1. half-Heusler MgPdSb: DFT (PBEsol) intrinsic resistivity at 300 K 10.0 micro-ohm cm
2. CrB-type YSi: HISS lowest zone-center optical phonon frequency (negative if imaginary) 159.1 cm^-1
3. chalcopyrite NaPN2: DFT (PBEsol) ρ_calc 3.148 g/cm³, mean distance to the closest neighbouring atom 1.833 angstrom, a-axis lattice constant 4.966 angstrom, cell length c 7.011 angstrom, average distance from the Na site to its 4 nearest neighbors 2.399 angstrom; vs measured: a = 4.972, c = 6.976 Å (diffraction)
4. HP-Bi2O3, -0.8% (0001) biaxial strain: r²SCAN0+SOC atomic volume 15.8 Å3/atom; vs measured: unstrained Bi2O3 (P-421c): volume 16.88 Å³/atom (diffraction)
5. Mg2ZnCdTe4 [#82]: r2SCAN meta-GGA ρ_calc 4.665 g/cm³, mean distance to the closest neighbouring atom 2.719 angstrom, a-axis lattice constant 6.402 angstrom, cell length c 12.80 angstrom, average distance from the Te site to its 4 nearest neighbors 2.773 angstrom
6. Cs4BiAsSb4 [#42]: HSE06 hybrid DFT calculated direct gap Eg,dir 0.770 eV, hole effective mass mh* harmonically averaged over directions 0.478 m_0
7. SnGe3S2Se2 [#160], -0.5% (0001) biaxial strain: DFT (PBEsol) relative change in the (0001) interplanar spacing 0.569 %
8. HfZrTiS6 [Cm], +1.2% uniaxial strain along [010]: HSE06+D3(BJ) calculated E_gap 1.32 eV
9. In3AlPAs3 [#25]: B3LYP lowest zone-center optical phonon frequency (negative if imaginary) 53.63 cm^-1
10. NaAg2AlCl6 [R3]: r²SCAN+SOC atomic volume 22.4 Å3/atom
11. ordered Ba0.25Sr0.75Cl2 [#221]: HSE06 hybrid DFT calculated E_gap 6.43 eV
12. Ti5S2Se6Te2 [#156], +1% (0001) biaxial strain: r²SCAN+rVV10 atomic volume 22.9 Å3/atom
13. Rh2InSn [#123]: DFT (PBEsol) elastic stiffness constant C33 205.3 GPa, elastic stiffness constant C44 56.33 GPa, isotropically averaged Drude plasma energy 5.682 eV, unscreened plasma energy in the basal plane 4.676 eV, ħω_p,c 7.287 eV, orientationally averaged ρλ figure of merit 11.04 10⁻¹⁶ Ω m²
14. Hf2Nb2CN2 [Imm2]: SG4 calculated E_gap 0.00 eV
15. CsBeP [P-6m2]: DFT (PBEsol) (remark: without LO-TO splitting) highest Γ-point phonon frequency 587 cm^-1
16. Ti3MoSi2 [#164], at the lattice parameters of Ti3MoAl2: r2SCAN meta-GGA ρλ along the c-axis 10.29 10⁻¹⁶ Ω m²
17. Tl4H3F [#139]: SevenNet-0 (machine-learned potential) (remark: doubtful: it relaxed to a cell whose proportions differ from the given one's by over 8%; without LO-TO splitting) highest Γ-point phonon frequency 156 cm^-1
18. ScAlSi [#139]: r2SCAN meta-GGA ρ_calc 3.216 g/cm³, mean distance to the closest neighbouring atom 2.695 angstrom, a-axis lattice constant 3.896 angstrom, cell length c 13.61 angstrom, average distance from the Si site to its 9 nearest neighbors 2.731 angstrom
19. CdSnZn2Te4 [#12], +2% (010) biaxial strain: PET-OMat-S (machine-learned potential) E_strained − E_unstrained 4.544 meV per atom, average of the two in-plane principal stresses (tension taken as positive) 1.320 GPa
20. Mg4SnSe5 [Immm]: PET-OMAD-S (machine-learned potential) (remark: without LO-TO splitting) highest Γ-point phonon frequency 262 cm^-1
21. YPt5As [#123]: DFT (PBEsol) intrinsic resistivity at 300 K 20.1 micro-ohm cm
22. ordered Hg0.2Zn0.8Te [#119], pressurized to 8 GPa: DFT (PBEsol) (remark: without LO-TO splitting) highest Γ-point phonon frequency 226 cm^-1
23. Ti3In2Al [#123]: rev-vdW-DF2 (remark: doubtful: it includes the strain energy of another functional's geometry) formation energy per atom -0.24 eV/atom
24. LaRu2SiGeN [#107]: BEEF-vdW atomic volume 17.1 Å3/atom